First-principles data

According to DFT (r2SCAN), CdGe6Te7 (R3) (temperature: 600, carriers: holes, doping: 19) has a polar optical phonon scattering rate of holes in the pure crystal at 600 K of 50.5 per ps, a DP constant for holes of 2.4 eV and a high-frequency dielectric constant used as input to AMSET of 34.5. According to r2SCAN+U, CoFeO$_{3}$ (Pnma, no. 62) has a calculated smallest direct gap of 1.61 eV. According to DFT (r2SCAN), the (001) surface of Sc3ZnAl7Ge (I4/mmm) has a γ$_{surf}$ of 0.81 J m-2. According to G₀W₀@r2SCAN, Ca$_{2}$TiNbO$_{6}$ (R$\bar{3}$, no. 148) has a G0W0/r2SCAN relative band narrowing at E$_{F}$ of 10 %, a width of the occupied bands in r²SCAN-based single-shot GW of 0.47 eV and a Fermi-level renormalisation factor Z from single-shot GW on r²SCAN of 0.56. According to r2SCAN+rVV10, PdBi$_{3}$ (Im$\bar{3}$, no. 204) has a theoretical density of 10.26 g/cc, a ΔE vs. competing phases of 38 meV/atom, an E$_{coh}$ per atom of 3.15 eV per atom and a total DOS at the Fermi energy of 0.51 per eV per atom. According to DFT (r2SCAN), LuZrHgIn$_{5}$(112) (P4/mmm, no. 123) has a work function Φ of 4.08 eV. At the DFT (r2SCAN) level, diyttrium tricarbide (I$\bar{4}$3d, no. 220) shows a spectrally averaged (400–700 nm) volume-normalised absorption of a small nanosphere in water of 36.5 μm² per μm³. According to r2SCAN with the gap of HSE06, with independent particles, antimony(III) oxide fluoride (P2$_{1}$/c, no. 14) (gap: HSE06, wavelength: 193, period: 100, width: 30, height: 150) has a real part of the film's complex refractive index at 193 nm of 2.31 and a k$_{film}$(193 nm) of 0.85. According to G₀W₀@r2SCAN (with r2SCAN's spin-orbit coupling added), Cs2Bi2V2MoO12 (Cc) has a calculated minimum direct band gap (G0W0+SOC) of 4.73 eV and a calculated offset of the smallest direct gap above the band gap in G0W0 with SOC of 0.02 eV. According to phonons alone in r2SCAN, at 300 K, Ni$_{3}$InSn$_{2}$ (P6/mmm, no. 191) has an electron mean free path λ at 300 K (r2SCAN) of 19.5 nm. At the PBEsol+DMFT at 600 K level, Mg$_{2}$MnTi$_{3}$O$_{8}$ (P2$_{1}$3, no. 198) (double counting: following, bands: pbesol, kelvin: 600) shows a sensitivity of the electrical resistivity to a factor-of-ten decrease in the assumed scattering rate of 28 %, a DMFT power factor in the paramagnetic state at 600 K of 1.9 μW/(cm K²) and a κ$_{el}$ (DMFT, PM phase, T = 600 K) of 1.0 W/(m K). At the r2SCAN+rVV10 level, PdSiSe3 (C2/m) shows a lattice thermal conductivity along the a axis at 300 K from the Boltzmann transport equation with r2SCAN of 1.05 W/(m K), a component of the lattice thermal conductivity tensor along b at 300 K (DFT-r2SCAN, BTE) of 24.37 W/(m K), a lattice contribution to the c-axis thermal conductivity at 300 K from Boltzmann transport theory at the r2SCAN level of 1.25 W/(m K), a thermal-conductivity-weighted median phonon mean free path at 300 K from r2SCAN BTE calculations of 42.7 nm, an isotope-pure κ$_{ph}$ at T = 300 K, averaged over directions (BTE, r2SCAN) of 9.44 W/(m K) and a four-phonon contribution to the total scattering rate of heat-carrying phonons at 300 K (BTE, r2SCAN) of 12.7 %. At the r2SCAN+U level, CuCrO2 (P63/mmc) (temperature: 300) (remark: without scattering by spins) shows a lattice thermal conductivity along the most conductive direction at 300 K (BTE, r2SCAN+U) of 80.64 W/(m K), a κ$_{l}$,avg (300 K, isotopically pure, BTE, r²SCAN+U) of 71.85 W/(m K), a r2SCAN+U phonon thermal conductivity in the a direction at 300 K from Boltzmann transport theory of 64.20 W/(m K), a b-axis lattice thermal conductivity κ$_{l}$ at T = 300 K from Boltzmann transport theory at the r²SCAN+U level of 64.20 W/(m K) and a lattice thermal conductivity along the c axis at 300 K (BTE, r2SCAN+U) of 80.64 W/(m K). Measurements on CuCrO2 (R-3m) find a thermal conductivity of 5.5 W/(m K) (polycrystal, 300 K). At the DFT (r2SCAN) level, Zn$_{2}$In$_{3}$VO$_{9}$ (Cmcm, no. 63) shows a Raman shift of the strongest line above 50 cm⁻¹ of 801 cm⁻¹, a Raman efficiency of the most intense line above 50 cm⁻¹ of 1188.1 10⁻⁹ per cm and steradian, a total Raman scattering efficiency above 50 cm⁻¹ (excluding LO modes) of 2029.2 10⁻⁹ per cm and steradian, a strongest-peak-to-total Raman area ratio A$_{peak}$/A$_{total}$ of 59 % and a maximum phonon frequency ω$_{max}$ at the Gamma point (no NAC) of 802 cm⁻¹. At the evGW0 from r2SCAN level, LiGa$_{3}$As$_{2}$Se$_{2}$ (P$\bar{4}$m2, no. 115) shows an E$_{g}$^dir (evGW₀) of 2.13 eV. According to phonons alone in r2SCAN, at 300 K, ScTi$_{2}$B$_{6}$ (P6/mmm, no. 191) (spin-orbit: if heavy) has an electron-phonon resistivity ρ$_{e}$-ph at T = 300 K of 7.97 μΩ·cm and a r2SCAN electron mean free path at 300 K, including any spin-orbit correction of 22.9 nm. At the r2SCAN+rVV10 level, HgSe$_{2}$(210) (Pa$\bar{3}$, no. 205) shows a γ$_{surf}$ of 0.29 J m-2. According to DFT (r2SCAN), CdZnGe$_{2}$As$_{4}$(103) (I$\bar{4}$, no. 82) has a γ$_{surf}$ of 0.69 J m-2. At the r2SCANh level, Ga$_{3}$AsS$_{3}$ (R3m, no. 160) shows a calculated smallest direct gap of 2.07 eV, a theoretical density of 4.20 g/cc and a ΔE vs. competing phases of 39 meV/atom. According to DFT (r2SCAN), CaDy3CrMn3B16 (Pm) (remark: 4f moments left out) has a max. atomic moment of 2.23 μB and an energy change from FM to the most stable non-FM ordering of -64 meV per magnetic atom. At the DFT (r2SCAN) level, Cr$_{2}$BeSiB$_{2}$(017) (Amm2, no. 38) (spin polarization neglected) shows a γ$_{surf}$ of 2.92 J m-2. At the DFT-PBEsol level, Y$_{3}$N$_{2}$S(01$\bar{1}$2) (P$\bar{3}$m1, no. 164) shows a work function Φ of 2.10 eV. At the DFT (LDA) level, Rb2NaBiF6 (#14) (compare: mixture) shows a V$_{0}$ (LDA) of 16.84 A^3/atom and a LDA formation energy of -2.815 eV per atom. Experiment gives Rb2NaBiF6 (Fm-3m) a volume of 18.24 Å³/atom (diffraction). According to r2SCAN+rVV10, NaSc3S4 (P63mc) has a G of 50 GPa and an elastic modulus of 122 GPa.